Within r2SCAN, a native germanium interstitial ($\mathrm{Ge_{i}}$) in α-germanium (spin state with total moment 0 μB for defect charge +2 and 1 μB for defect charge +1) (remark: one charge is never the lowest (negative U); one charge would lose its carrier to a band) is found to have a mass-weighted displacement ΔQ between the charge states (+2/+1) of 10.66 amu^½ Å and a largest displacement of an atom between the charge states (+2/+1) of 0.92 Å.
A Zn atom (bonded to 5 O; 3.63 Å from the defect) at an O vacancy (charge +2; the missing O was bonded to 2 In, 1 Ga and 1 Zn; nearest metals In at 1.9 Å, Zn at 2.0 Å, Ga at 2.4 Å, In at 2.6 Å and Zn at 3.2 Å) in amorphous indium gallium zinc oxide with an atomic ratio of In:Ga:Zn = 1:1:4 was studied in r2SCAN (remark: such values missed their lab check; a learned potential made the glass), where its quadrupole coupling C_Q of ⁶⁷Zn equals 22.8 MHz and its field-gradient asymmetry η equals 0.67.
the gas-phase dissociation AlMe2(NHMe)⁺ → AlMe2 + NHMe⁺ (rearranged) was studied in ωB97M-V//ωB97X-D3(BJ) (remark: not checked against measurements), where its dissociation energy at 0 K equals 2.16 eV.
Within rev-vdW-DF2, adsorbed layer of N atoms on Ru(10$\bar{1}$5) (supercell area of 1.35 nm²) (remark: the surface itself rearranges) is found to have a work function (14.8 per nm²) of 5.93 eV, a mean Bader charge per adsorbate (14.8 per nm²) of -0.82 e, a work function (18.5 per nm²) of 6.24 eV, a mean Bader charge per adsorbate (18.5 per nm²) of -0.78 e, a work function (19.2 per nm²) of 6.29 eV and a mean Bader charge per adsorbate (19.2 per nm²) of -0.77 e.
Within a collision-limit estimate on ωB97M-V//PBE0-D3(BJ), the gas-phase reaction SiH3Me → SiH2Me + H (remark: not checked against measurements) is found to have a log10 of an upper bound on the high-pressure rate constant in s⁻¹ (200 °C) of -25.8, a log10 of an upper bound on the high-pressure rate constant in s⁻¹ (300 °C) of -18.3 and a log10 of an upper bound on the high-pressure rate constant in s⁻¹ (400 °C) of -13.0.
the reaction Cu(iPr-amd)* + H* → Cu* + HiPr-amd* on Cu(111) (HiPr-amd: N,N'-diisopropylacetamidine, iPr-amd: N,N'-diisopropylacetamidinate) was studied in harmonic transition-state theory on rev-vdW-DF2 (remark: this method missed its lab check on barriers; the saddle is only one stage's, and another may be higher; DFT didn't follow the whole path), where its log10 of the forward rate constant in s⁻¹ (200 °C, per site at unit coverages) equals 5.3, its log10 of the forward rate constant in s⁻¹ (300 °C, per site at unit coverages) equals 6.7, its log10 of the forward rate constant in s⁻¹ (400 °C, per site at unit coverages) equals 7.6 and its log10 of the backward rate constant in s⁻¹ (300 °C, per site at unit coverages) equals 7.1.
gaseous Rh(allyl) (name: (allyl)rhodium) was studied in ωB97X-D3(BJ), where its shortest Rh-C distance (center to ligand) equals 2.028 Å and its longest Rh-C distance (center to ligand) equals 2.045 Å.
Within PBEsol on HSE06 geometries, the oxygen–tin complex ($\mathrm{O_{i}}$–$\mathrm{Sn_{Si}}$) in α-quartz silica (P3$_2$21) (charge state +2, total spin 1, approximate point group C1) (remark: such values missed their lab check; not corrected for spin contamination; values under 150 MHz may be the supercell's) is found to have a zero-field splitting D (spin-spin part only) of 47553 MHz and a size of the zero-field splitting E (spin-spin part only) of 112 MHz.
Within LC-ωPBE-D3(BJ)/SMD//B3LYP-D4 with no outer waters, the aqueous equilibrium [Co(NH3)2(H2O)4]²⁺ + NH3 ⇌ [Co(NH3)3(H2O)3]²⁺ + H2O (remark: the same calculation in ωB97M-V/SMD missed its lab check; the method's mean absolute error on like measurements is 8.8 log units) is found to have a log10 of the binding constant at 25 °C of 4.6.
Within PBEsol on HSE06 geometries, the model's only O atom bonded to three Zn and one In in the amorphous InGaZnO4 in a stack of all-amorphous SiO$_2$-on-InGaZnO$_4$ stack (remark: atoms' shifts narrowly missed their lab check; one small model of the interface) is found to have an initial-state O 1s binding-energy shift (relative to the mean line inside the amorphous InGaZnO4) of -0.15 eV.
Within scalar-relativistic r2SCAN, an isolated neutral Be–Cu atom pair (sign convention: + for a positive Cu end, state: lowest found) is found to have a dipole moment (0.35 Å apart) of -0.25 D, a dipole moment (0.4 Å apart) of -0.51 D, a dipole moment (0.45 Å apart) of -0.81 D, a dipole moment (0.5 Å apart) of -1.12 D, a dipole moment (0.6 Å apart) of -1.46 D and a dipole moment (0.7 Å apart) of -2.23 D.
Within LC-ωPBE-D3(BJ)/SMD//B3LYP-D4, the aqueous-phase reaction of HF plus H$_3$O⁺ with the gallium silicate model cluster Ga(OH)$_2$(H$_2$O)–OSi(OH)$_3$ that breaks the Ga–O bond (route starting with metal binding of the new group, in 1 M pre-associated etchant with 3 extra explicit solvent waters) (remark: this method missed its lab check; includes the metal's uptake of water; the metal may hold too few waters; forms with a further bridge, which can be much lower, were left out) is found to have a Gibbs energy of the reactant complex relative to the separated reactants (25 °C) of -24.6 kJ/mol, a Gibbs energy of the first transition state relative to the separated reactants (Ga-F forms and H transfer, 25 °C) of -2.4 kJ/mol, a Gibbs energy of the first intermediate relative to the separated reactants (with the bond whole and a new group other than water on the metal, 25 °C) of -49.7 kJ/mol, a Gibbs energy of the second transition state relative to the separated reactants (H transfer, 25 °C) of -12.1 kJ/mol, a Gibbs energy of the second intermediate relative to the separated reactants (with the bond whole and a new group other than water on the metal, 25 °C) of -22.9 kJ/mol and a Gibbs energy of the third transition state relative to the separated reactants (Ga-O breaks, 25 °C) of -15.5 kJ/mol.
1T-tantalum carbosulfide (P$\bar{3}$m1) was studied in r2SCAN (remark: without dispersion, so weakly bound layers or chains may lie too far apart), where its lattice constant a equals 3.285 Å and its lattice constant c equals 8.877 Å. As measured, it has a = 3.265, c = 8.537 Å (experimental cell quoted from ICSD 23790).
the aqueous conversion of [Zn(C2H7NO)(OH)(H2O)]⁺ (distorted tetrahedral, singlet, ligand bound by 1 alcohol OH and 1 amine N, protonated at coordinated alcohol O) to [Zn(C2H7NO)(OH)(H2O)2]⁺ (tetrahedral, singlet, ligand bound by 1 amine N, protonated at alcohol O) (balanced by liquid water; ligand, in any protonation state: ethanolamine) was studied in ωB97M-V/SMD//B3LYP-D4 with no outer waters (remark: not checked against measurements), where its standard Gibbs energy change at 25 °C equals 11.0 kJ/mol.
Within PBEsol on rescaled r2SCAN geometries, the Cu_Al + H_i defect complex in cubic Al (aluminum) (Fm$\bar{3}$m) (108-atom host supercell, defects separated by 1.80 Å, no host atom adjacent to both, 3 aluminum atoms next to the hydrogen) (remark: not checked against measurements; takes r2SCAN's k-mesh correction, which is too large for this functional) is found to have a binding energy (positive if they attract) of 0.070 eV.
Within transition-state theory on r2SCAN+rVV10 (no better than guessing on published processes), the initial uptake of MoCl5 after the inhibitor butanal (100 Pa; a full layer wherever it stays) on pristine Mo(110) against AlN(0001) whose top-layer Al atoms carry NH$_2$ (75%) or NH$_3$ (25%) (precursor gas at 10 Pa) (remark: this method missed its lab check on sticking probabilities; first steps on ideal surfaces, not a film's selectivity; the limits are for a further step that takes 1 s or no time; this approach missed its lab check on selectivity; uptake on AlN is rough; uptake on Mo(110) is rough) is found to have a lower limit of log10 of the uptake rate on Mo(110) over that on AlN (400 °C) of 0.9, a lower limit of log10 of the uptake rate on Mo(110) over that on AlN (550 °C) of -1.6, a upper limit of log10 of the uptake rate on Mo(110) over that on AlN (400 °C) of 2.1 and a upper limit of log10 of the uptake rate on Mo(110) over that on AlN (550 °C) of 1.8.
Within LDA, TbScO$_3$ in the ilmenite (FeTiO3-type) structure (at zero stress) (remark: not checked against measurements; the ilmenite-type cell's phonons weren't tested) is found to have an energy relative to the perovskite phase of 353.4 meV per formula unit.
Within PBE0-D3(BJ)//ωB97X-D3(BJ), the gas-phase dissociative ionization e⁻ + TaCl5(NCMe) → TaCl5⁺ + MeCN + 2 e⁻ (NCMe: acetonitrile) (remark: not checked against measurements) is found to have a thermochemical threshold energy at 0 K of 10.98 eV.
Within HSE06 on r2SCAN geometries, heavily doped InGaZnO$_4$ (R3m) in which 1.4×10²¹ niobium atoms per cm³ replace 11.1% of the gallium atoms (crystal with separate Ga and Zn layers, neutral dopants in a periodic supercell, undoped r2SCAN lattice parameters, C$_s$ site symmetry, without SOC) (remark: not checked against measurements; another form is close in energy, and other methods may prefer it) is found to have a magnetic moment per dopant of 1 μB, a magnetic moment on Nb of 0.78 μB and a magnetic moment on Nb's neighbors of 0.04 μB.
An O atom (bonded to H and C, and to Ta of the surface; donating an H bond to O) of intact adsorbed acetylacetone (enol) on adsorbate-free cubic-phase TaN(100) with structural distortion (coverage = 0.65/nm2) was studied in RPBE ΔSCF on r2SCAN+rVV10 geometries (remark: not checked against measurements; the thin slab distorts; the surface is metastable, as it has a lower form; the slab is probably too thin, so it may be 0.4 eV off; at best metastable, as a reacted form is lower), where its core-level O 1s binding-energy shift (relative to O bonded to H and C in gaseous Hacac, after adding the adsorbate-free surface's work function) equals -2.31 eV.
Within r2SCAN, silicon at the coincidence-lattice interface of rhodium (111) with the oxygen-terminated (0001) face of α-quartz SiO$_2$ (0.81 nm² of interface per solute atom, surface cell ratio 13:4, relative rotation 13.9°, residual SiO$_2$ strain -1.5% / -1.5%) (remark: not checked against measurements; an idealized interface, with no sites tried inside the SiO2; a lower, rearranged form isn't counted; the host has moments that may be an artifact; the fracture surfaces are metastable; the bare oxygen-rich face may have a lower form) is found to have a free-surface segregation energy from a substitutional site in bulk Rh (negative if bound) (solute on the Rh fracture surface) of -1.13 eV.
the bond scission of adsorbed CCHCH(C)O that gives CCHCHC* and O* on iridium (211) was studied in rev-vdW-DF2, where its C-O distance in the transition state (breaking bond) equals 1.99 Å, its magnitude of the transition state's imaginary frequency (rigid slab) equals 367 cm-1, its net Bader charge on the adsorbate in the transition state equals -1.24 e and its zero-point correction to the forward barrier equals -0.06 eV.
Within r2SCAN+rVV10 with PBEsol's Born charges and ε∞, rutile TiO2 with 2 Al for Ti and 1 O vacancy in 16 formula units (lowest arrangement found, (110) film strained 50% of the way to the lattice of RuO2, space group Cm, the ideal rutile cell's axes a ≤ b, single domain at 0 K and fixed strain) (remark: this method missed its lab check; the rutile cell can't hold a distortion that may lower it; for one orientation of the dopants; the cell is polar, so this may be a frozen ferroelectric's response; undoped rutile TiO2 comes out much too soft) is found to have a mean static permittivity of 93.9, a static permittivity normal to the film of 94.8, a static permittivity along a of 79.9, a static permittivity along b of 79.9 and a static permittivity along c of 122.
NiAl (Pm-3m) (in tension along [211], other stresses relaxed) was studied in RPBE, where its true tensile stress (at 15% tensile strain) equals 12.8 GPa, its true tensile stress (at 17.5% tensile strain) equals 13.6 GPa, its true tensile stress (at 20% tensile strain) equals 14.1 GPa and its true tensile stress (at 22.5% tensile strain) equals 13.8 GPa.